crystal, space group, system, functional, result, expt.
NbTaLiNaO6, "R3, no. 146", -, DFT-PBEsol, cell parameter a 5.278 angstrom; cell length c 14.86 angstrom, -
Ni2Al3, "R-3m, no. 166", "Cu replacing Ni, 7.14% Cu substitution", DFT-PBEsol, cell parameter a 2.750 angstrom; cell length c 30.70 angstrom; mean dopant–neighbour distance over the 12 closest atoms 2.636 angstrom; volume change per atom 0.354 %, -
Ni4MgS8, "R-3m, no. 166", -, DFT-PBE, cell parameter a 6.745 angstrom; cell length c 17.99 angstrom, -
HfGeO4, Cmmm, -, DFT-PBE, cell parameter a 6.549 angstrom; b-axis length 6.692 angstrom; cell length c 3.070 angstrom, -
Ti2ZrHfSi4, "Pm, no. 6", "As replacing Si (site 3 of 4), 25% As substitution", DFT-PBE, cell parameter a 5.162 angstrom; b-axis length 3.789 angstrom; cell length c 6.790 angstrom; mean dopant–neighbour distance over the 9 closest atoms 2.708 angstrom; volume change per atom 2.067 %, -
Ru3IrO8, P2/m, "N substituting for O (site 4 of 4), 12.5% N", DFT (LDA), cell parameter a 4.435 angstrom; b-axis length 3.073 angstrom; cell length c 8.917 angstrom; mean dopant–neighbour distance over the 3 closest atoms 1.899 angstrom; volume change per atom 0.307 %, -
Pt3SSe5, "Cm, no. 8", "As replacing Se (site 5 of 5), substitution level 1/15", r²SCAN+D3(BJ), cell parameter a 11.98 angstrom; b-axis length 3.712 angstrom; cell length c 8.196 angstrom; mean dopant–neighbour distance over the 3 closest atoms 2.507 angstrom; volume change per atom -3.102 %, -
Ag5PS4Cl2, "Amm2, no. 38", -, DFT-PBE, cell parameter a 7.447 angstrom; b-axis length 11.23 angstrom; cell length c 6.354 angstrom; crystal density 4.808 g cm⁻³; average nearest-neighbor distance 2.352 angstrom; Cl–neighbour distance averaged over the 3 closest atoms 2.635 angstrom, "a = 7.409, b = 11.143, c = 6.258 Å (diffraction, on the paper's own axes)"
NbTiH4, "R-3m, no. 166", -, DFT-PBEsol, cell parameter a 3.147 angstrom; cell length c 15.41 angstrom, -
CuScOTe, "Pmm2, no. 25", "Ca replacing Sc, 25% Ca substitution", DFT-PBEsol, cell parameter a 3.769 angstrom; b-axis length 4.153 angstrom; cell length c 4.699 angstrom; mean dopant–neighbour distance over the 2 closest atoms 2.180 angstrom; volume change per atom 3.898 %, -
ZnMg2O3, "P-3m1, no. 164", "Sb replacing Zn, substitution level 1/6", DFT (r2SCAN), cell parameter a 3.453 angstrom; cell length c 13.66 angstrom; mean dopant–neighbour distance over the 5 closest atoms 2.299 angstrom; volume change per atom 5.956 %, -
AlGa2N2P, "P3m1, no. 156", -, DFT-PBE, cell parameter a 3.399 angstrom; cell length c 16.90 angstrom, -
HfO2, P42/nmc, "La substituting for Hf, 1 in 8", DFT-PBEsol, cell parameter a 3.633 angstrom; cell length c 5.271 angstrom; mean dopant–neighbour distance over the 4 closest atoms 2.411 angstrom; volume change per atom 7.458 %, -
TiSn3S4Se4, Cm, "F substituting for S (site 2 of 3), 1 in 8", DFT (r2SCAN), cell parameter a 12.56 angstrom; b-axis length 7.620 angstrom; cell length c 7.430 angstrom; mean dopant–neighbour distance over the 3 closest atoms 2.446 angstrom; volume change per atom -0.280 %, -
cubic lead zirconate, "Pm-3m, no. 221", -, DFT (r2SCAN), cell parameter a 4.161 angstrom; crystal density 7.982 g cm⁻³; average nearest-neighbor distance 2.253 angstrom; Zr–neighbour distance averaged over the 6 closest atoms 2.081 angstrom, "a = 4.161 Å (cubic perovskite, 520 K), density 7.9826 g/cm³ (cubic perovskite, 520 K, X-ray density from lattice constant)"
Al3InPAs3, "Cm, no. 8", "Cd replacing In, substitution level 1/4", DFT-PBEsol, cell parameter a 8.098 angstrom; b-axis length 8.050 angstrom; cell length c 7.008 angstrom; mean dopant–neighbour distance over the 4 closest atoms 2.591 angstrom; volume change per atom -0.162 %, -